Simulation summary

Calculations on trigonal InGa2N2Sb (space group P3m1) with PBE yield a calculated band gap of 0.00 eV. Calculations on CoNi2Cu4 (space group Imm2) (+0.75% uniaxial strain along [010]) with EAM (force field) yield a strain energy Es of 0.203 meV atom⁻¹ and a uniaxial stress (tension positive) of 0.756 GPa. With PBEsol, we obtain for sidorenkite (Na3MnCPO7) (ε_[001] = +2%, uniaxial) (remark: doubtful) an orientationally averaged effective hole mass (harmonic average) of 1.992 m0. Calculations on tetragonal Ga3As2Sb (space group I-4m2) with r2SCAN yield a theoretical density of 5.383 g cm⁻³, an average nearest-neighbor distance ⟨dNN⟩ of 2.503 Å, a cell length a of 4.130 Å, a c-axis lattice parameter of 17.39 Å and a mean distance between the gallium site and the 4 closest atoms of 2.524 Å. With PBE, we obtain for tetragonal Sr3Ru2O7 a cell volume per atom of 13.5 Å³/atom. In the lab, Sr3Ru2O7 (I4/mmm) shows a volume of 12.96 Å³/atom (diffraction). Calculations on cubic MnFeNi6 (space group Fm-3m) with LDA yield a calculated band gap of 0.00 eV. With LDA, we obtain for černýite (Cu2CdSnS4) a cell volume per atom of 20.2 Å³/atom. With PW91, we obtain for trigonal MgCdSTe (space group P3m1) a cell volume per atom of 29.8 Å³/atom.